Computed values

Formula	Space group	Theory	Shear modulus μ [GPa]	Modulus of elasticity in tension [GPa]	Negative ratio of transverse to axial strain	Mass density [g cm⁻³]	Bulk modulus (K) [GPa]	Universal elastic anisotropy (A_U)	measured
Ba3CaNb2O9	P-3m1	r2SCAN	78.3	196	0.25	5.87	130	0.06	-
Sc3Pt3CuGe2	P-62m	r2SCAN	69.2	181	0.31	10.3	154	0.04	-
Ni2B	C2/m	r2SCAN	99.5	262	0.31	8.00	234	0.59	Ni2B (I4/mcm): density 7.9 g/cm³ (298 K), bulk modulus 236.8 GPa (powder, high-pressure X-ray diffraction)
SrSO4	Cmcm	r2SCAN	24.4	64.1	0.31	3.50	57.2	4.5	SrSO4 (celestite, Pnma): shear modulus 21.4 GPa, Poisson's ratio 0.38 (isotropic polycrystal average), bulk modulus 81.9 GPa (isotropic polycrystal average); SrSO4 (α, rhombic, Pnma): density 3.96 g/cm³ (293 K)